Calculated properties

LDA predicts that KNaTa2S6 [#123] (at 4 GPa) (remark: doubtful) has a density of states within about 0.2 eV of the Fermi level of 0.302 states/eV per atom.
MACE-MPA-0 (machine-learned potential) gives ordered Cd0.5Zn0.5S [#115] (-4.5% uniaxial strain along [100], other dimensions held) an energy relative to the unstrained cell of 15.20 meV/atom and a uniaxial stress, positive in tension of -4.862 GPa.
WC predicts that Ba2NbTiO6 [#123] has a density of states within about 0.2 eV of the Fermi level of 0.209 states/eV per atom.
LDA predicts that Y3InN4 [#166] (-1.6% uniaxial strain along [0001]) has an energy relative to the unstrained cell of 3.253 meV/atom and a uniaxial stress, positive in tension of -4.651 GPa.
r2SCAN gives ordered Si0.5Ge0.5 [#164] (-4.5% uniaxial strain along [0001]) (remark: without LO-TO splitting) a highest zone-center phonon frequency of 521 cm-1. Experiment gives Si0.5Ge0.5 (diamond-type random alloy, Fd-3m) a highest zone-centre phonon of 490 cm⁻¹ (film, 300 K, Raman scattering).
MACE-MPA-0 (machine-learned potential) gives Pb2HfTiO6 [#99] (+0.8% biaxial strain in the (001) plane) a volume of 13.9 Å³/atom.
LDA gives rock-salt MgO a hole mass (harmonic mean over directions) of 0.842 m_e.
PBE predicts that InGaAl2Sb4 [#115] (-1% uniaxial strain along [110]) has an energy relative to the unstrained cell of 0.490 meV/atom and a uniaxial stress, positive in tension of -0.481 GPa.